Calculated properties

1. orthorhombic FeVO2(OH)2 in Fdd2: hybrid DFT (HSE06) maximum magnetic moment on an individual atom 3.98 μB, Js 0.00 T
2. cubic Fe3PdN (iron palladium nitride) in Pm-3m: DFT-PBE maximum magnetic moment on an individual atom 2.42 μB, Js 1.68 T, modulus of the electron spin polarization P(EF) 68 %, energetic preference for ferromagnetism over the lowest-lying alternative ordering 98 meV per magnetic atom
3. orthorhombic chromium antimony triselenide (CrSbSe3) in Pnma: r2SCAN+rVV10 maximum magnetic moment on an individual atom 2.91 μB, Js 0.30 T, energetic preference for ferromagnetism over the lowest-lying alternative ordering 2 meV per magnetic atom [measured: saturation moment per atom = 0.6 μB (polycrystal, saturation magnetisation by VSM at 1.8 K)]
4. Rh2FeSn in I4/mmm: DFT-PBE maximum magnetic moment on an individual atom 3.16 μB, Js 0.75 T, modulus of the electron spin polarization P(EF) 49 %, energetic preference for ferromagnetism over the lowest-lying alternative ordering 59 meV per magnetic atom [measured: saturation moment per atom = 0.76 μB (tetragonally distorted Heusler, from low-field study)]
5. orthorhombic K2NiSb2 (potassium nickel antimonide) in Cmmm: DFT (r2SCAN) maximum magnetic moment on an individual atom 0.31 μB, Js 0.00 T, modulus of the electron spin polarization P(EF) 0.0 %, energetic preference for ferromagnetism over the lowest-lying alternative ordering -10 meV per magnetic atom
6. monoclinic Mn3Al4Si3N10 in C2: DFT (r2SCAN) maximum magnetic moment on an individual atom 3.73 μB, Js 0.00 T, energetic preference for ferromagnetism over the lowest-lying alternative ordering -323 meV per magnetic atom
7. orthorhombic CrVO3F in Amm2: r2SCAN+U maximum magnetic moment on an individual atom 2.39 μB, Js 0.75 T, energetic preference for ferromagnetism over the lowest-lying alternative ordering 18 meV per magnetic atom
8. orthorhombic LiEu2CuGe2 (lithium europium copper germanide) in Imm2: DFT-PBE maximum magnetic moment on an individual atom 6.71 μB, Js 0.00 T, modulus of the electron spin polarization P(EF) 0.0 %, energetic preference for ferromagnetism over the lowest-lying alternative ordering -15 meV per magnetic atom
9. double perovskite Ca2MnReO6: DFT (r2SCAN) maximum magnetic moment on an individual atom 3.93 μB, Js 0.00 T, energetic preference for ferromagnetism over the lowest-lying alternative ordering -22 meV per magnetic atom [measured: ordered moment = 4.35 μB (monoclinic double perovskite, for Mn, 2 K, neutron powder diffraction)]
10. pyrochlore Lu2Ru2O7: DFT (r2SCAN) (remark: the magnetic order is undecided) maximum magnetic moment on an individual atom 1.18 μB, Js 0.00 T
11. monoclinic Na5Cu2Ni3O10 (sodium copper nickel oxide) in C2/m: r2SCAN+U (remark: the magnetic order is undecided) maximum magnetic moment on an individual atom 1.02 μB, Js 0.00 T, energetic preference for ferromagnetism over the lowest-lying alternative ordering -5 meV per magnetic atom
12. cubic LiMnGe (lithium manganese germanide) in F-43m: DFT (r2SCAN) maximum magnetic moment on an individual atom 4.05 μB, Js 0.87 T, modulus of the electron spin polarization P(EF) 100 %, energetic preference for ferromagnetism over the lowest-lying alternative ordering 185 meV per magnetic atom